Computed values

The (1 0 0) face of Ba2CrO3F (space group P4/nmm) (t_film = 7.9 Å) was studied in HSE06, where its net magnetic moment μ equals 0.43 Bohr magnetons per atom. Within r²SCAN, the (10-10) face of TaCrN (space group P31m) (t_film = 4.4 Å) is found to have a net magnetic moment μ of 0.87 Bohr magnetons per atom. Within PBEsol+SOC, the (11-20) face of Li2UN2 (space group P-3m1) (t_film = 3.4 Å) is found to have a net magnetic moment μ of 0.27 Bohr magnetons per atom. The (1 0 1) face of Co3PdNi2 (space group P4/mmm) (t_film = 7.3 Å) was studied in PBEsol, where its net magnetic moment μ equals 1.19 Bohr magnetons per atom. Within HSE06, a (100)-cut slab of YMnSiN (thickness: approx. 7 Å, indexing: ordered cell) is found to have a net magnetic moment μ of 0.64 Bohr magnetons per atom. The (1 1 0) face of Rh2NiGe (space group Fm-3m) (t_film = 4.2 Å) was studied in HISS (remark: doubtful: the cells may be in different spin or electronic states, so their differences needn't come from the stated change), where its net magnetic moment μ equals 0.57 Bohr magnetons per atom. The (1 0 0) face of YFe2Ge2 (space group I4/mmm) (t_film = 5.9 Å) was studied in HSE06, where its net magnetic moment μ equals 0.99 Bohr magnetons per atom. Within r²SCAN, Ni8Cu (space group I4/mmm) is found to have a net magnetic moment μ of 0.63 Bohr magnetons per atom. The (100) surface of MnAu2Ag (space group I-4m2) (4.0 Å film) was studied in PBEsol+SOC, where its net magnetic moment μ equals 1.14 Bohr magnetons per atom. Ni3Fe (space group P4/mmm) was studied in r²SCAN, where its net magnetic moment μ equals 1.23 Bohr magnetons per atom. When Ni3Fe (Pm-3m) is measured, the saturation moment per atom is 1.183 μB (magnetic induction). RaIrPtO6 (space group P312) was studied in r²SCAN, where its net magnetic moment μ equals 0.33 Bohr magnetons per atom. Within HSE06, CoAgCu4 (space group P4mm) (remark: doubtful: the run may have ended in a false, metastable or unconverged electronic or spin state) is found to have a net magnetic moment μ of 0.36 Bohr magnetons per atom. Within HSE06, Ba2TmCu3O6 (space group P4/mmm) is found to have a net magnetic moment μ of 0.33 Bohr magnetons per atom. Within vdW-DF-cx+SOC, MgCoSn (space group P4/nmm) is found to have a net magnetic moment μ of 0.04 Bohr magnetons per atom. The (001) surface of Cr2Rh3Pt4 (space group C2/m) (7.6 Å film) was studied in PBEsol (remark: not the ground state), where its net magnetic moment μ equals 0.31 Bohr magnetons per atom. Within HSE06, NbW3Co8 (space group P-4m2) is found to have a net magnetic moment μ of 1.59 Bohr magnetons per atom. Within LDA, the (1 0 0) face of U2Co2In (space group P4/mbm) (t_film = 11.0 Å) is found to have a net magnetic moment μ of 0.28 Bohr magnetons per atom. Within HSE12s, CoAu5 (space group P4/mmm) is found to have a net magnetic moment μ of 0.42 Bohr magnetons per atom. Within r²SCAN+SOC, MnPd2Pt2Zn3 (space group Pmmm) is found to have a net magnetic moment μ of 0.58 Bohr magnetons per atom. Sr2CoPtO6 (space group I4/m) was studied in HISS, where its net magnetic moment μ equals 0.30 Bohr magnetons per atom. Within HSE06, ZrCrTa2C4 (space group C2/m) is found to have a net magnetic moment μ of 0.31 Bohr magnetons per atom. The (010) surface of Na3SbCo2O6 (space group C2/m) (4.5 Å film) was studied in HSE06, where its net magnetic moment μ equals 0.50 Bohr magnetons per atom. Within HSE06, the (11-20) face of LaRuCo2 (space group R3m) (t_film = 6.2 Å) is found to have a net magnetic moment μ of 1.20 Bohr magnetons per atom. The (001) surface of DyNiIn2 (space group Cmcm) (3.7 Å film) was studied in HSE06, where its net magnetic moment μ equals 1.43 Bohr magnetons per atom. The (10-10) surface of UCoSn (space group P-62m) (12.0 Å film) was studied in r²SCAN (remark: doubtful), where its net magnetic moment μ equals 0.73 Bohr magnetons per atom. The (10-10) surface of Zr2Fe3Si (space group P63/mmc) (8.5 Å film) was studied in HISS, where its net magnetic moment μ equals 1.13 Bohr magnetons per atom. The (100) surface of Fe3Al (space group I4/mmm) (6.0 Å film) was studied in PBEsol, where its net magnetic moment μ equals 1.62 Bohr magnetons per atom. The (10-10) face of V4In2CN (space group P-3m1) (t_film = 5.2 Å) was studied in PBEsol, where its net magnetic moment μ equals 0.32 Bohr magnetons per atom. Within r²SCAN, the (100) surface of LaMnFeSi2 (space group I-4m2) (7.9 Å film) is found to have a net magnetic moment μ of 1.01 Bohr magnetons per atom. Within PBEsol, the (11-20) face of IrCo (space group P-6m2) (t_film = 7.9 Å) is found to have a net magnetic moment μ of 0.95 Bohr magnetons per atom. The (110) surface of MnPdAl2 (space group P4/mmm) (6.0 Å film) was studied in PBEsol, where its net magnetic moment μ equals 0.74 Bohr magnetons per atom. Ni4SnSiO8 (space group F-43m) was studied in r²SCAN0, where its net magnetic moment μ equals 0.57 Bohr magnetons per atom.